crystal  symmetry  system  experimental value  functional  volume [Å³/atom]
NiPd₂Sn₄  Cm  (010)-plane biaxial strain: -3%  -  MACE-MPA-0 (machine-learned potential)  19.8
strontium nickelate (SrNiO₃)  P6₃mc  (11-20)-plane biaxial strain: -2.25%  -  PET-OMat-S (machine-learned potential)  12.0
α-tungsten hexachloride  -  P = 3 GPa  WCl6 (R-3) at ambient pressure: volume = 25.50 Å³/atom (diffraction)  r2SCAN+D3(BJ)  22.1
In3Ga5P5As3  Pmm2  -  -  DFT (PBEsol)  22.9